Computed values

Formula & Space group & System & experiment & Functional & Remark & Result \\
\hline
ordered Mg$_{0.5}$Zn$_{0.5}$O (100) surface & P$\bar{4}$m2 & film thickness 4.9 Å & Mg0.5Zn0.5O (alloy, P63mc): band gap = 4.5 eV (film) & HSE06 & - & calculated smallest valence-to-conduction band gap at the same k-point 3.642 eV \\
barium titanium oxide (001) surface & C2/m & film thickness 6.0 Å & bulk BaTiO3 (tetragonal, P4mm): smallest direct gap = 3.05 eV (single crystal, 298 K, from k^2 extrapolation, optical absorption edge) & HISS+SOC & - & calculated smallest valence-to-conduction band gap at the same k-point 5.707 eV \\
ordered Sn$_{0.5}$Ge$_{0.5}$Te & R3m & atomically thin sheet, 1-layer slab & - & HSE06 & - & calculated smallest valence-to-conduction band gap at the same k-point 1.480 eV \\
ordered In$_{0.5}$Ga$_{0.5}$P$_{0.5}$As$_{0.5}$ (100) surface & Pmm2 & film thickness 10.1 Å & - & HISS & - & calculated smallest valence-to-conduction band gap at the same k-point 1.935 eV \\
cadmium cyanamide & R$\bar{3}$m & - & - & r²SCAN+D3(BJ) & - & calculated smallest valence-to-conduction band gap at the same k-point 2.827 eV \\
BaCu$_2$Sb$_2$Se$_6$ (010) surface & P$\bar{1}$ & film thickness 6.8 Å & - & HSE06 & - & calculated smallest valence-to-conduction band gap at the same k-point 1.294 eV \\
aluminium niobate (100) surface & I4$_1$md & film thickness 9.7 Å & - & r²SCAN+D3(BJ) & - & calculated smallest valence-to-conduction band gap at the same k-point 2.247 eV \\
CuBiO3 & - & (001) film, about 13 Å thick (on the ordered crystal's own axes) & - & HSEsol+SOC & - & calculated smallest valence-to-conduction band gap at the same k-point 1.863 eV \\
FrNa2AsS4 & I-42m & - & - & r²SCAN+D3(BJ) & - & calculated smallest valence-to-conduction band gap at the same k-point 2.503 eV \\
ordered AgIn$_{0.5}$Ga$_{0.5}$Te$_2$ (100) surface & I$\bar{4}$2m & film thickness 6.3 Å & AgIn0.5Ga0.5Te2 (alloy, I-42d): band gap = 1.16 eV (film, 295 K, optical absorption edge) & HSE06 & - & calculated smallest valence-to-conduction band gap at the same k-point 1.686 eV \\
InTaO3 & C2/m & (110) surface, 12.5 Å film & - & MS1 & - & calculated smallest valence-to-conduction band gap at the same k-point 2.018 eV \\
AuHS & Aem2 & atomically thin sheet, 1-layer slab & - & HSE12 & - & calculated smallest valence-to-conduction band gap at the same k-point 3.367 eV \\
Ag$_2$CdSe$_2$SiTe$_2$ (110) surface & Fmm2 & film thickness 15.1 Å & - & HSE06 & - & calculated smallest valence-to-conduction band gap at the same k-point 1.967 eV \\
orthorhombic vanadia (100) surface & Pmmn & film thickness 5.3 Å & bulk V2O5 (Pmmn): smallest direct gap = 2.3 eV (powder, diffuse reflectance) & HSEsol & - & calculated smallest valence-to-conduction band gap at the same k-point 4.019 eV \\
ordered Ga$_{0.4}$Al$_{0.6}$As$_{0.2}$Sb$_{0.8}$ (010) surface & Cm & film thickness 8.6 Å & - & LDA & - & calculated smallest valence-to-conduction band gap at the same k-point 0.770 eV \\
ordered PbCdS$_{1.5}$Te$_{0.5}$ (010) surface & Cm & film thickness 8.2 Å & - & HSEsol+SOC & doubtful: the cells may differ in a second way, such as a distortion that only some of them made, so their differences needn't come from the stated change & calculated smallest valence-to-conduction band gap at the same k-point 1.961 eV \\
Ag$_3$BiCd$_2$O$_6$ (010) surface & C2/m & film thickness 5.1 Å & - & PBEsol & - & calculated smallest valence-to-conduction band gap at the same k-point 0.177 eV \\
wurtzite cadmium telluride & P6$_3$mc & - & CdTe (P63mc): band gap = 1.47 eV (film, UV-Vis absorption) & vdW-DF-cx & - & calculated smallest valence-to-conduction band gap at the same k-point 0.615 eV \\
In2Te5 & C2/m & sheet, 2 layers & - & LDA & - & calculated smallest valence-to-conduction band gap at the same k-point 1.156 eV \\
Ge$_2$I$_6$Mg & C2/m & atomically thin sheet, 1-layer slab & - & vdW-DF2 & - & calculated smallest valence-to-conduction band gap at the same k-point 2.550 eV \\
LaRbS2 & R-3m, #166 & - & - & SCAN+rVV10 & - & calculated smallest valence-to-conduction band gap at the same k-point 3.189 eV \\
GeHgSb$_2$ (110) surface & I$\bar{4}$2d & film thickness 11.2 Å & - & PBEsol & doubtful: the gap is so narrow that the bands may be crossed or inverted & calculated smallest valence-to-conduction band gap at the same k-point 0.306 eV \\
As$_4$BiLa$_5$ (11$\bar{2}$0) surface & R$\bar{3}$m & film thickness 8.7 Å & - & HSE06 & - & calculated smallest valence-to-conduction band gap at the same k-point 0.488 eV \\
ordered In$_{0.5}$Al$_{1.5}$NAs (11$\bar{2}$0) surface & P3m1 & film thickness 5.5 Å & - & LDA & - & calculated smallest valence-to-conduction band gap at the same k-point 0.700 eV \\
CsS$_3$Sn (110) surface & P$\bar{1}$ & film thickness 7.2 Å & bulk CsS3Sn (triclinic, P-1): band gap = 2.44 eV & HISS & - & calculated smallest valence-to-conduction band gap at the same k-point 3.633 eV \\
As$_4$Fe & C2/m & - & - & HSE06 & - & calculated smallest valence-to-conduction band gap at the same k-point 0.837 eV \\
Ga2Al2NP3 & P3m1 & (11-20) surface, 7.3 Å film & - & SCAN+rVV10 & - & calculated smallest valence-to-conduction band gap at the same k-point 2.069 eV \\
Be$_2$N$_2$Sr & I4/mcm & - & - & HSE06 & - & calculated smallest valence-to-conduction band gap at the same k-point 3.187 eV \\
Mg3HfTi2N6 & C2/m & - & - & HSEsol & - & calculated smallest valence-to-conduction band gap at the same k-point 2.382 eV; directionally averaged hole effective mass (harmonic mean) 0.421 mₑ \\
PbCd2Se3 & C2/c & (010) surface, 6.2 Å film & - & HSE06 & - & calculated smallest valence-to-conduction band gap at the same k-point 1.066 eV \\
ordered In$_{0.25}$Al$_{0.75}$P$_{0.5}$As$_{0.5}$ (11$\bar{2}$0) surface & R3m & film thickness 8.0 Å & - & r2SCAN & - & calculated smallest valence-to-conduction band gap at the same k-point 1.889 eV \\
Mg2Cd3S5 & I-4m2 & (100) surface, 6.1 Å film & - & HSE12s & - & calculated smallest valence-to-conduction band gap at the same k-point 3.102 eV \\